Simulation summary

- orthorhombic Zr<sub>3</sub>SnO<sub>8</sub> (Amm2, no. 38), using the CeZr<sub>3</sub>O<sub>8</sub> cell parameters: PBEsol calculated direct band gap 2.811 eV
- NaCl-type LiI: GW (G0W0 from PBE) calculated direct band gap 5.956 eV; vs lab value: band gap = 5.9 eV
- tetragonal Mg<sub>2</sub>SSe (P-4m2, no. 115): HSE06 calculated direct band gap 3.841 eV
- wurtzite CdTe (P63mc): LDA calculated direct band gap 0.688 eV; vs lab value: CdTe (P63mc): band gap = 1.47 eV (film, UV-Vis absorption)
- cubic BaSeO<sub>4</sub> (F-43m, no. 216), under 5 GPa pressure: PBEsol calculated direct band gap 3.453 eV
- rhombohedral HgCsAs<sub>3</sub>O<sub>6</sub> (R3, no. 146), (0001) biaxial strain, ε = +1%: TPSS calculated direct band gap 1.922 eV
- Cs2InAlH6 (Fm-3m): HSE03 calculated direct band gap 1.641 eV
- orthorhombic Ge<sub>2</sub>SeTe (Pmn2<sub>1</sub>, no. 31), +2.25% shear deformation between [001] and [010]: HSE06@PBE calculated direct band gap 0.967 eV